{"compound": "Mg2Cd2ZnTe5", "space_group": "R3m", "system": "+2.25% shear strain between [0001] and [1-100]", "method": "PBEsol", "theoretical bandgap [eV]": 1.03}
{"compound": "AgZr2Hf", "space_group": "Cmmm, #65", "method": "PBEsol", "theoretical bandgap [eV]": 0.00}
{"compound": "In2NAs", "space_group": "P3m1, #156", "system": "+3% biaxial strain in the (10-10) plane", "method": "r2SCAN", "theoretical bandgap [eV]": 0.00}
{"compound": "Cs2Cu2Cl2IBr", "space_group": "Amm2", "system": "+1.5% uniaxial strain along [001]", "method": "HSE06", "theoretical bandgap [eV]": 3.28}
{"compound": "CsSrInCl6", "space_group": "P312", "method": "r2SCAN", "theoretical bandgap [eV]": 4.46}
{"compound": "stannite copper zinc germanium sulfide", "space_group": "I-42m, #121", "system": "+0.8% uniaxial strain along [001]", "measured": "unstrained Cu2ZnGeS4 (stannite, I-42m): band gap 2.25 eV (300 K, direct)", "method": "HISS", "theoretical bandgap [eV]": 2.38}
{"compound": "HgCd2Se3", "space_group": "Cmc21, #36", "method": "PBEsol", "remark": "doubtful: the gap is so narrow that the bands may be crossed or inverted", "theoretical bandgap [eV]": 0.04}
{"compound": "AuNaH2", "space_group": "R-3m, #166", "method": "r2SCAN", "theoretical bandgap [eV]": 2.19}
{"compound": "ordered In0.5Ga0.5P", "space_group": "Cmmm, #65", "measured": "In0.5Ga0.5P (phase not stated): band gap 1.83 eV (p-type layer in tandem cell)", "method": "HSE06", "theoretical bandgap [eV]": 1.80}
{"compound": "NiO2F2", "space_group": "P-1, #2", "system": "on the lattice of PdO2F2", "method": "DD-r2SCANH", "theoretical bandgap [eV]": 2.17}
{"compound": "Na4H2O2BrCl", "space_group": "Pm, #6", "method": "HSE06", "theoretical bandgap [eV]": 5.04}
{"compound": "InRu2Hf", "space_group": "Fm-3m, #225", "method": "HSE06", "theoretical bandgap [eV]": 0.00}
{"compound": "ilmenite-type magnesium metagermanate", "space_group": "R-3, #148", "system": "+1% uniaxial strain along [0001]", "measured": "unstrained MgGeO3 (Pbca): optical gap 5.68 eV (polycrystal, 295 K, diffuse reflectance)", "method": "HSE06", "theoretical bandgap [eV]": 5.87}
{"compound": "HgCd5SSe5", "space_group": "R3, #146", "method": "HSE06", "theoretical bandgap [eV]": 1.31}
{"compound": "ZnHgTe2", "space_group": "P3m1", "system": "+3% biaxial strain in the (11-20) plane, other dimensions held", "method": "M08-SO", "theoretical bandgap [eV]": 1.83}
{"compound": "LaTlOSe2", "space_group": "Aem2", "method": "HSE06", "theoretical bandgap [eV]": 1.54}
{"compound": "SrRaSeTe", "space_group": "R3m, #160", "method": "HSE06", "theoretical bandgap [eV]": 2.59}
{"compound": "AgIn2SbTe2", "space_group": "I-4m2", "method": "LDA", "theoretical bandgap [eV]": 0.00}
{"compound": "Ta2WAl3", "space_group": "R-3m", "method": "HSE06", "theoretical bandgap [eV]": 0.00}
{"compound": "Co2CsP2", "space_group": "I4/mmm, #139", "system": "+0.8% uniaxial strain along [001]", "method": "HSE06", "theoretical bandgap [eV]": 0.00}
{"compound": "zirconium dioxide", "space_group": "Pca21, #29", "system": "+0.5% biaxial strain in the (010) plane", "measured": "ZrO2 (phase not stated): band gap 5.8 eV (gate oxide)", "method": "r2SCAN", "theoretical bandgap [eV]": 4.38}
{"compound": "ordered Mg0.5Zn0.5S0.5Se0.5", "space_group": "R3m, #160", "system": "-1.5% biaxial strain in the (10-10) plane", "method": "HSE06", "theoretical bandgap [eV]": 2.73}
{"compound": "2-manganese tetraphosphide", "measured": "MnP4 (monoclinic 8-layer (8L), C2/c): band gap 0.28 eV (single crystal, thermal gap, twice the resistivity activation energy, resistivity vs temperature)", "method": "HSE06", "theoretical bandgap [eV]": 1.59}
{"compound": "sodium selenate", "space_group": "I-42m, #121", "method": "AM05", "theoretical bandgap [eV]": 4.07}